First-principles data

[r²SCAN+rVV10] ZnBeO2 (I-42d): density = 4.94 g/cm³, energy above competing phases = 38 meV/atom, cohesive energy = 5.10 eV/atom
[r2SCAN] SnTi2Hf (Cmcm): largest atomic moment = 0.73 μB, magnetisation = 0.00 T, size of the spin polarisation at Fermi level = 0.00 %, lead of parallel spins over the best other order = -23 meV per magnetic atom
[HSE06] PtK2Te2 (Immm): theoretical band gap = 1.5 eV
[G0W0 with the Bethe-Salpeter equation (from r²SCAN)] LiAlO2 (I41/amd) (remark: estimated for the indirect exciton, with the direct one at 9.41 eV): theoretical optical gap by G0W0 and the Bethe-Salpeter equation = 9.18 eV
[r2SCAN] Fe3V2Ge (P6_3/mmc): mean energy of a set of vacancies = 1.84 eV
[r²SCANh] WGa16Bi8S31 (P1): formation energy = -0.6 eV per atom
[optB88-vdW] orthorhombic germanium monosulfide (Pnma): formation energy = -0.4 eV per atom; vs experimental value: formation enthalpy = -17 kcal/mol (298 K)
[r2SCAN] Hf4VN4 (I4/m), (310) surface: surface energy = 1.7 J/m²
[r2SCAN] ZrCoGa (P-62m), (11-21) surface (remark: on the ZrCo side of (11−21), with the saddle 0.56 eV below the gas): barrier to splitting gaseous NH3 in r2SCAN = 0.00 eV
[r²SCAN0] Sr4Ca11MgO16 (I4/mmm): theoretical band gap = 6.2 eV
[r²SCAN+rVV10] MnPdTe4 (C2/m): formation energy = -0.4 eV per atom
[r2SCAN] BiSr2O4 (Pbam), (101) surface plane: surface energy = 0.7 J/m²
[HSE06] Hf2TiO6 (Pbcn): theoretical least direct gap = 5.18 eV, density = 8.09 g/cm³, energy above competing phases = 26 meV/atom
[r2SCAN] Zr3SiO8 (I-42m): theoretical band gap = 4.5 eV
[r2SCAN] hcp thulium (P6_3/mmc), spin polarisation off: density = 9.27 g/cm³, states at Fermi level = 1.624 per eV per atom; vs experimental value: Tm (P63/mmc): density = 9.33 g/cm³ (298 K, X-ray density)
[r²SCAN+rVV10] potassium monophosphide (KP) (P2_12_12_1): volume = 27 Å³ per atom; vs experimental value: volume = 27.59 Å³/atom (diffraction)
[r2SCAN] Ta2Mn4O9 (P-3c1): density = 6.93 g/cm³, energy above competing phases = -9 meV/atom, cohesive energy = 6.14 eV/atom; vs experimental value: density = 6.81 g/cm³ (hexagonal, Mn4Nb2O9 type, X-ray density)
[HSE06] VTaO5 (Pnma): theoretical band gap = 3.5 eV
[r²SCAN+rVV10] Co2CaAs2 (I4/mmm): largest atomic moment = 0.84 μB, magnetisation = 0.23 T, size of the spin polarisation at Fermi level = 16 %, lead of parallel spins over the best other order = 8 meV per magnetic atom; vs experimental value: ordered moment = 0.37 μB (for Co, 10 K, saturation magnetisation)
[r²SCAN+rVV10] HfSc2S4 (C2/m): shear modulus = 58 GPa, Young's modulus = 141 GPa
[r²SCAN+rVV10] Ni2PuSi2 (I4/mmm): magnetic moment = 0.0 μB per atom
[r2SCAN] TiScAs (P4/nmm): elongation of the equilibrium shape = 1, flatness of the equilibrium shape = 1.179, share of the equilibrium shape on its main form of face = 38 %, mean surface energy of the equilibrium shape = 1.44 J/m², formation energy of a 5 nm particle = -0.914 eV per atom, sphericity of the equilibrium shape = 0.93
[HSE06] MoMn7Li16Te8O48 (R3): formation energy = -1.5 eV per atom
[r²SCAN+U] AlCu23Lu24O72 (P-1): volume = 11 Å³ per atom
[r2SCAN] ZnHf (Pm-3m), (110) surface plane: surface energy = 1.9 J/m²
[r²SCAN+D4] Al7SbC32N16H32Br24 (C2): volume = 16 Å³ per atom
[r2SCAN] In2GeTe (I-42d), (110) surface plane: adsorption energy of H by r2SCAN = 0.14 eV
[r2SCAN] GaHo3O6 (Cmc2_1): formation energy = -3.5 eV per atom
[r2SCAN] CuK2P4O12 (Cc) (remark: the magnetic order is undecided): largest atomic moment = 0.75 μB, magnetisation = 0.04 T, lead of parallel spins over the best other order = 0.0 meV per magnetic atom
[r2SCAN] cadmium orthotellurate (Cd3TeO6) (P2_1/c): density = 7.42 g/cm³, energy above competing phases = 10 meV/atom, cohesive energy = 3.56 eV/atom
[HSEsol] Ga4SnSb2Se (I-42m): volume = 27 Å³ per atom
[r2SCAN] Ag5Cu (P4/mmm), (103) surface plane: surface energy = 1.0 J/m²